Q: What does r2SCAN give for dicalcium nitride(112̄0) surface in R3̄m (8.9 Å film)?
A: The D(E) averaged from about 0.2 eV below to about 0.2 eV above EF is 0.292 states/eV per atom.

Task: estimate the MACE-MPA-0 (machine-learned potential) result for a neutral Hf vacancy (site 1 of 2) in Hf4ZrN5 in R-3m (40-atom cell, from the pure elements).
Answer: E_f 2.4 eV

Task: estimate the PBEsol result for a neutral Al interstitial in ScAl3C3 in P63/mmc (42-atom cell, from the pure elements) (remark: doubtful).
Answer: E_f 3.4 eV

Task: estimate the GW (G0W0 from PBEsol) result for scheelite-type lead tungstate.
Answer: calculated Eg 4.7 eV
When it is measured, the optical gap is 3.8 eV (Urbach fit of room-temperature absorption edge).

Q: What does PBEsol give for TiAu₂(001) surface in I4/mmm (16.9 Å film)?
A: The work function is 5.2 eV.

Q: What does MACE-MPA-0+D3(BJ) (machine-learned potential) give for neutral antisite Mo on the W sublattice (site 1 of 2) in W₂MoS₄Se₂ in P3m1 (36-atom cell, from the pure elements)?
A: The E_f is -0.2 eV.

Task: estimate the PBE0@PBE result for a 2D sheet of silicon phosphide.
Answer: conduction band minimum below the vacuum level 3.2 eV

Task: estimate the LAK result for R8 silicon(112̄0) surface (16.5 Å film, hydrogen-capped).
Answer: valence band maximum below the vacuum level 4.6 eV

Task: estimate the PBEsol result for Si3GeO8 in P1 (remark: doubtful).
Answer: lattice parameter b 7.088 angstrom, unit-cell parameter c 7.220 angstrom and average distance from Ge to its 4 nearest neighbors 1.747 angstrom

Task: estimate the PBE result for a neutral H interstitial in TaNb2C3 in P2/m (24-atom cell).
Answer: D(E) averaged from about 0.4 eV below to about 0.4 eV above EF 0.307 states/eV per atom

Q: What does PBE+D3(BJ) give for a sheet of BiSb3Se3Te3 in Cm (2 layers)?
A: The average nearest-neighbor distance ⟨dNN⟩ is 2.880 angstrom, the height difference Δz between the highest and lowest atoms is 17.17 angstrom and the mean interlayer distance is 9.781 angstrom.

Task: estimate the vdW-DF2 result for a 2D sheet of WMoS₃Te in Pmn2₁ (2 layers) (remark: doubtful).
Answer: conduction band minimum below the vacuum level 5.5 eV

Task: estimate the HSE06@PBE result for Cd₂HgTe₃(100) surface in I4̄m2 (9.4 Å film).
Answer: conduction band minimum below the vacuum level 4.0 eV

Q: What does PET-MAD-S 1.6 (machine-learned potential) give for As-site Sn in Al₂SbAs in P4̄m2 (1 in 8)?
A: The substitutional energy is 2.1 eV.

Task: estimate the PET-OMat-S (machine-learned potential) result for EuAl₃Ga in I4mm.
Answer: bulk modulus 61 GPa

Q: What does LDA+U give for the (001) surface of Ca2CuO3 in Immm (18.1 Å film) (remark: doubtful)?
A: The D(E) averaged from about 0.2 eV below to about 0.2 eV above EF is 0.112 states/eV per atom.